First-principles data

trigonal RhNaS$_2$ (P$\bar{3}$m1, #164) (+2% axial strain in the [11$\bar{2}$0] direction) was studied in r²SCAN, where its unit-cell parameter a equals 3.604 Å, its c-axis lattice parameter equals 6.300 Å, its ρ$_{calc}$ equals 4.398 g/cm^3, its mean nearest-neighbour distance equals 2.514 Å, its smallest first-neighbour distance of sulfur equals 2.398 Å and its d$_{max}$ from S to its first coordination shell equals 2.414 Å.
tetragonal Ag$_2$Cs$_3$Cl$_2$Br$_3$ (I4/mmm, #139) (+2% axial strain in the [110] direction) was studied in r²SCAN, where its unit-cell parameter a equals 5.204 Å, its c-axis lattice parameter equals 27.96 Å, its ρ$_{calc}$ equals 4.059 g/cm^3, its mean nearest-neighbour distance equals 3.054 Å, its smallest first-neighbour distance of bromine equals 2.651 Å and its d$_{max}$ from Br to its first coordination shell equals 3.968 Å.
Sn3SeS5 (P3m1) (+0.75% biaxial strain in the (0001) plane) was studied in r²SCAN+D3(BJ), where its unit-cell parameter a equals 3.715 Å, its c-axis lattice parameter equals 17.89 Å, its ρ$_{calc}$ equals 4.626 g/cm^3, its mean nearest-neighbour distance equals 2.596 Å, its smallest first-neighbour distance of selenium equals 2.677 Å and its d$_{max}$ from Se to its first coordination shell equals 2.677 Å.
tetragonal CdMgTe$_2$ (P$\bar{4}$m2, #115) (under 0.5 GPa pressure) was studied in r²SCAN, where its unit-cell parameter a equals 4.592 Å, its c-axis lattice parameter equals 6.456 Å, its ρ$_{calc}$ equals 4.780 g/cm^3, its mean nearest-neighbour distance equals 2.795 Å, its smallest first-neighbour distance of magnesium equals 2.783 Å and its d$_{max}$ from Mg to its first coordination shell equals 2.783 Å.
Within r²SCAN, monoclinic RbCsH$_4$N$_2$ (Pm, #6) is found to have a unit-cell parameter a of 5.001 Å, a b-axis lattice constant of 4.100 Å, a c-axis lattice parameter of 6.576 Å, a ρ$_{calc}$ of 3.124 g/cm^3, a mean nearest-neighbour distance of 1.515 Å and a conventional-cell β of 99.18 degrees.
Within r²SCAN, orthorhombic TiZrN$_2$ (Pmmn, #59) is found to have a unit-cell parameter a of 3.122 Å, a b-axis lattice constant of 4.444 Å, a c-axis lattice parameter of 6.250 Å, a ρ$_{calc}$ of 6.400 g/cm^3 and a mean nearest-neighbour distance of 2.166 Å.
tetragonal AlAsO$_4$ (I$\bar{4}$, #82) was studied in HSE, where its unit-cell parameter a equals 5.152 Å, its c-axis lattice parameter equals 7.601 Å, its ρ$_{calc}$ equals 2.731 g/cm^3 and its mean nearest-neighbour distance equals 1.687 Å. In the lab, AlAsO4 (alarsite, P3121) shows a density of 3.32 g/cm³.
Within r²SCAN, orthorhombic ZnBeSeTe (Pmm2, #25) (+1.5% axial strain in the [001] direction) is found to have a unit-cell parameter a of 3.959 Å, a b-axis lattice constant of 3.990 Å, a c-axis lattice parameter of 5.770 Å, a ρ$_{calc}$ of 5.119 g/cm^3, a mean nearest-neighbour distance of 2.389 Å and a smallest first-neighbour distance of zinc of 2.468 Å.
Within r²SCAN, orthorhombic Mg$_2$Cd$_2$S$_3$Se (Pmm2, #25) is found to have a unit-cell parameter a of 4.133 Å, a b-axis lattice constant of 4.142 Å, a c-axis lattice parameter of 11.60 Å, a ρ$_{calc}$ of 3.751 g/cm^3, a mean nearest-neighbour distance of 2.495 Å and a smallest first-neighbour distance of selenium of 2.555 Å.
Within r²SCAN, trigonal Cd$_6$S$_3$Se$_2$Te (P3m1, #156) is found to have a unit-cell parameter a of 4.299 Å, a c-axis lattice parameter of 21.03 Å, a ρ$_{calc}$ of 5.209 g/cm^3 and a mean nearest-neighbour distance of 2.598 Å.
Within r²SCAN, rhombohedral SnPb$_2$Mg$_2$S$_5$ (R3m, #160) is found to have a unit-cell parameter a of 3.966 Å, a c-axis lattice parameter of 49.84 Å, a ρ$_{calc}$ of 5.445 g/cm^3, a mean nearest-neighbour distance of 2.772 Å, a smallest first-neighbour distance of tin of 2.870 Å and a d$_{max}$ from Sn to its first coordination shell of 2.908 Å.
Within r²SCAN, tetragonal AgPtMg$_2$ (P4/mmm, #123) is found to have a unit-cell parameter a of 3.087 Å, a c-axis lattice parameter of 7.050 Å, a ρ$_{calc}$ of 8.691 g/cm^3 and a mean nearest-neighbour distance of 2.762 Å.
Within r²SCAN, tetragonal Hg$_2$AgBSe$_4$ (I$\bar{4}$, #82) (-0.8% (001) biaxial strain) is found to have a unit-cell parameter a of 5.762 Å, a c-axis lattice parameter of 11.57 Å, a ρ$_{calc}$ of 7.223 g/cm^3, a mean nearest-neighbour distance of 2.299 Å, a smallest first-neighbour distance of mercury of 2.675 Å and a d$_{max}$ from Hg to its first coordination shell of 2.717 Å.
orthorhombic SnCu$_2$Te$_3$ (Imm2, #44) was studied in r²SCAN, where its unit-cell parameter a equals 4.362 Å, its b-axis lattice constant equals 12.98 Å, its c-axis lattice parameter equals 6.081 Å, its ρ$_{calc}$ equals 6.061 g/cm^3, its mean nearest-neighbour distance equals 2.610 Å and its smallest first-neighbour distance of tellurium equals 2.571 Å. When SnCu2Te3 (Imm2) is measured, a = 4.274, b = 12.833 Å (powder XRD, on the paper's own axes). When SnCu2Te3 (cubic, F-43m) is measured, the density is 6.23 g/cm³.
SiCl4 (C2/c) (at 3 GPa) was studied in r²SCAN+D3(BJ), where its unit-cell parameter a equals 10.72 Å, its b-axis lattice constant equals 4.921 Å, its c-axis lattice parameter equals 9.715 Å, its ρ$_{calc}$ equals 2.469 g/cm^3, its mean nearest-neighbour distance equals 2.013 Å and its mean bond length between the Si site and its 4 nearest neighbours equals 2.013 Å. In the lab, SiCl4 (phase not stated) at ambient pressure shows a density of 1.9 g/cm³ (176 K).
rhombohedral CdO (R3m, #160) was studied in r²SCAN, where its unit-cell parameter a equals 3.618 Å, its c-axis lattice parameter equals 25.87 Å, its ρ$_{calc}$ equals 6.542 g/cm^3 and its mean nearest-neighbour distance equals 2.193 Å. In the lab, CdO (rock-salt, Fm-3m) shows a density of 8.15 g/cm³.
NbNi5 (F-43m) (at 4 GPa) was studied in r²SCAN, where its unit-cell parameter a equals 6.493 Å, its ρ$_{calc}$ equals 9.374 g/cm^3, its mean nearest-neighbour distance equals 2.420 Å, its smallest first-neighbour distance of niobium equals 2.693 Å, its d$_{max}$ from Nb to its first coordination shell equals 2.812 Å and its relative volume change equals -1.631 %.
orthorhombic In$_2$Ba (Imma, #74) was studied in r²SCAN, where its unit-cell parameter a equals 5.275 Å, its b-axis lattice constant equals 8.611 Å, its c-axis lattice parameter equals 8.616 Å, its ρ$_{calc}$ equals 6.229 g/cm^3 and its mean nearest-neighbour distance equals 3.189 Å.
Within r²SCAN, HgBi2 (P-3m1) is found to have a unit-cell parameter a of 4.523 Å, a ρ$_{calc}$ of 10.12 g/cm^3, a mean nearest-neighbour distance of 3.167 Å and an average distance from Bi to its 6 nearest neighbors of 3.203 Å.
rhombohedral HfCdO$_3$ (R$\bar{3}$, #148) was studied in HSE, where its unit-cell parameter a equals 5.519 Å, its c-axis lattice parameter equals 14.99 Å, its ρ$_{calc}$ equals 8.537 g/cm^3, its mean nearest-neighbour distance equals 2.084 Å, its smallest first-neighbour distance of hafnium equals 2.043 Å and its d$_{max}$ from Hf to its first coordination shell equals 2.148 Å.
Within r²SCAN, SiO2 (Pna21) is found to have a unit-cell parameter a of 5.047 Å, a b-axis lattice constant of 6.974 Å, a c-axis lattice parameter of 5.011 Å, a ρ$_{calc}$ of 2.262 g/cm^3 and a mean nearest-neighbour distance of 1.612 Å. As measured, SiO2 (crystalline silica) has a density of 2.66 g/cm³.
trigonal ZrAgKF$_6$ (P312, #149) (under 10 GPa pressure) was studied in r²SCAN, where its unit-cell parameter a equals 6.014 Å, its ρ$_{calc}$ equals 4.538 g/cm^3, its mean nearest-neighbour distance equals 2.088 Å, its smallest first-neighbour distance of silver equals 2.370 Å, its d$_{max}$ from Ag to its first coordination shell equals 2.370 Å and its relative volume change equals -22.24 %.
rhombohedral ZnCuPdLa (R3m, #160) (-1.2% (11$\bar{2}$0) biaxial strain) was studied in r²SCAN, where its unit-cell parameter a equals 4.332 Å, its c-axis lattice parameter equals 14.44 Å, its ρ$_{calc}$ equals 7.854 g/cm^3, its mean nearest-neighbour distance equals 2.641 Å, its smallest first-neighbour distance of copper equals 2.533 Å and its d$_{max}$ from Cu to its first coordination shell equals 3.155 Å.
CaB2HfO6 (R-3c) (-3.6% biaxial strain in the (0001) plane) was studied in r²SCAN, where its unit-cell parameter a equals 4.725 Å, its c-axis lattice parameter equals 33.96 Å, its ρ$_{calc}$ equals 5.101 g/cm^3, its mean nearest-neighbour distance equals 1.534 Å, its smallest first-neighbour distance of boron equals 1.365 Å and its d$_{max}$ from B to its first coordination shell equals 1.365 Å.
orthorhombic Pd$_2$Rb$_3$KH$_4$ (Amm2, #38) (-0.8% axial strain in the [010] direction) was studied in HSE, where its unit-cell parameter a equals 6.086 Å, its b-axis lattice constant equals 6.032 Å, its c-axis lattice parameter equals 12.79 Å, its ρ$_{calc}$ equals 3.624 g/cm^3, its mean nearest-neighbour distance equals 2.201 Å and its smallest first-neighbour distance of palladium equals 1.691 Å.
Ba2ReH7 (Cm) (+0.8% biaxial strain in the (001) plane) was studied in r²SCAN, where its unit-cell parameter a equals 8.161 Å, its b-axis lattice constant equals 8.766 Å, its c-axis lattice parameter equals 5.764 Å, its ρ$_{calc}$ equals 5.329 g/cm^3, its mean nearest-neighbour distance equals 1.899 Å and its smallest first-neighbour distance of rhenium equals 1.687 Å.
In2O3 (P63/mmc) was studied in HSE, where its unit-cell parameter a equals 3.506 Å, its c-axis lattice parameter equals 12.54 Å, its ρ$_{calc}$ equals 6.907 g/cm^3 and its mean nearest-neighbour distance equals 2.123 Å. In experiments on In2O3 (cubic, Ia-3), the density is 7.12 g/cm³.
tetragonal NiBaPF (P4/nmm, #129) (+0.8% (001) biaxial strain) was studied in r²SCAN, where its unit-cell parameter a equals 4.098 Å, its c-axis lattice parameter equals 8.985 Å, its ρ$_{calc}$ equals 5.413 g/cm^3, its mean nearest-neighbour distance equals 2.439 Å, its smallest first-neighbour distance of phosphorus equals 2.264 Å and its d$_{max}$ from P to its first coordination shell equals 2.264 Å.
Within r²SCAN, hexagonal CuSrP (P$\bar{6}$m2, #187) is found to have a unit-cell parameter a of 4.075 Å, a c-axis lattice parameter of 4.337 Å, a ρ$_{calc}$ of 4.848 g/cm^3 and a mean nearest-neighbour distance of 2.635 Å.
Within r²SCAN, MgAl2Se4 (I-42m) (-1.5% biaxial strain in the (001) plane) is found to have a unit-cell parameter a of 5.380 Å, a c-axis lattice parameter of 12.03 Å, a ρ$_{calc}$ of 3.758 g/cm^3, a mean nearest-neighbour distance of 2.423 Å, a smallest first-neighbour distance of magnesium of 2.559 Å and a d$_{max}$ from Mg to its first coordination shell of 2.559 Å.
Within r²SCAN, zinc-blende AlP (F$\bar{4}$3m, #216) (+1.5% (111) biaxial strain) is found to have a unit-cell parameter a of 5.520 Å, a ρ$_{calc}$ of 2.289 g/cm^3, a mean nearest-neighbour distance of 2.374 Å, a smallest first-neighbour distance of aluminum of 2.374 Å, a d$_{max}$ from Al to its first coordination shell of 2.396 Å and a (111) out-of-plane strain of -0.745 %. Measurements on unstrained AlP (cubic, F-43m) find a density of 2.4 g/cm³ (300 K). Measurements on unstrained AlP (zincblende, F-43m) find a = 5.463 Å (300 K).
Within r²SCAN, orthorhombic Al$_2$AsSb (Pmn2$_1$, #31) (under 6 GPa pressure) is found to have a unit-cell parameter a of 4.071 Å, a b-axis lattice constant of 7.062 Å, a c-axis lattice parameter of 6.693 Å, a ρ$_{calc}$ of 4.326 g/cm^3, a mean nearest-neighbour distance of 2.451 Å and a smallest first-neighbour distance of antimony of 2.568 Å.